Computed values

crystal	space group	system	expt.	theory	remark	result
CdAlGaS$_{4}$	I-4	-	-	PET-OMAD-S (machine-learned potential)	-	bulk modulus B 41 GPa
Ba$_{2}$NH	R-3m	biaxial ε$_{∥}$ = +1%, (0001) plane	unstrained Ba2NH (R-3m): a = 4.026, c = 20.493 Å (293 K, diffraction)	DFT-PBEsol	-	cell length a 4.007 Å; unit-cell parameter c 20.29 Å; theoretical density 5.114 g/cm³; average nearest-neighbor distance 2.810 Å; shortest N–X distance (X in the first shell) 2.751 Å; first-shell N bond distance (max.) 2.751 Å
alpha-NiS	-	-	NiS (R3m): highest zone-centre phonon 370 cm⁻¹ (Raman)	PET-OMat-S (machine-learned potential)	without LO-TO splitting	highest phonon wavenumber at q = 0 (without LO–TO splitting) 245 cm-1
CdZnS2	P-4m2	-	-	RPBE	-	V/N 23.8 Å³ per atom